Computed values

Within DFT (PBE), Ba2GeSe4 (space group P21/m, No. 11) is found to have a density ρ of 4.89 g/cm^3, a decomposition energy ΔEd (compound minus competing phases) of -40 meV atom⁻¹ and a cohesive energy per atom of 3.94 eV/atom.

KNbSe3 (space group Pna21) was studied in DFT (r2SCAN), where its net spin moment equals 0.0 μ_B/atom.

LiCuGa2 (space group F-43m, No. 216) was studied in a learned potential, on a structure that the potential relaxed and DFT didn't, where its volume of the MLFF-optimized structure without DFT optimization equals 14.21 Å^3/atom, its MLFF formation energy E_form of the MLFF-optimised structure without DFT re-optimisation equals -0.143 eV/atom and its machine-learned force field energy above the hull of competing phases (MLFF-optimised geometry, not optimised by DFT) equals 117 meV atom⁻¹.

Within DFT (r2SCAN), Cu3PdO4 (space group C2/c, No. 15) is found to have a density ρ of 6.69 g/cm^3 and a cohesive energy per atom of 4.12 eV/atom.

LuSBr (space group Pmmn) was studied in r2SCANh, where its calculated VBM–CBM gap equals 3.9 eV.

Within DFT (PBE), Zr4OsIr2Cl2 (space group P-4m2) is found to have a net spin moment of 0.0 μ_B/atom.

Nb4ReRu3 (space group Im-3m, No. 229) was studied in DFT (PBE), where its heat of formation equals -0.2 eV/atom.

LiAg2IrF6 (space group R-3, No. 148) (gap: HSE06, wavelength: 589, thickness: 500) was studied in an independent-particle absorption spectrum (r2SCAN, shifted to HSE06's gap), where its calculated blueshift of the optical absorption onset from the electronic band gap equals 0.53 eV, its spread in the absorption edge across light polarizations equals 0.82 eV, its abs. coeff. (589 nm) equals 0.00 per μm, its photovoltaic efficiency limit for an absorber thickness of 500 nm equals 1.2 %, its refractive index n (λ = 589 nm) equals 1.77 and its double refraction for 589 nm light equals 0.009.

Within DFT (PBE), LiSm2AuO6 (space group P21/c, No. 14) (NSP calculation) is found to have a heat of formation of -2.1 eV/atom.

Hf5Ga3 (space group P63/mcm) was studied in DFT (PBE), where its elastic shear modulus equals 63 GPa and its modulus of elasticity equals 162 GPa.

Cs2Cu3ZrF12 (space group P21/m, No. 11) was studied in DFT (r2SCAN), where its volume per atom equals 16 Å^3/atom. As measured, it has a volume of 16.13 Å³/atom (125 K, diffraction).

Co6Fe3Si3O16 (space group C2, No. 5) was studied in DFT (r2SCAN), where its net spin moment equals 0.8 μ_B/atom.